Crystal & Space group & System & Method & Result & observed \\
\hline
ordered Al0.5Ga0.5N & #156 & - & PBEsol & wavenumber of the lowest-lying optical phonon at the Brillouin zone centre (negative if imaginary) 181.3 cm^-1; average electronic part of the relative permittivity 5.127; static refractive index n(0) averaged over directions 2.264; optical birefringence (extraordinary minus ordinary) 0.037 & Al0.5Ga0.5N (alloy, P63mc): electronic permittivity 4.4 (film, in the basal plane, infrared ellipsometry) \\
ScYN2 & #166 & at the lattice parameters of ScInN2 & LDA & calculated E_gap 0.0 eV & - \\